First-principles data

fcc Cu by DFT (PBEsol) => average volume per atom 11.3 Å3/atom; vs measured: volume 11.58 Å³/atom (diffraction)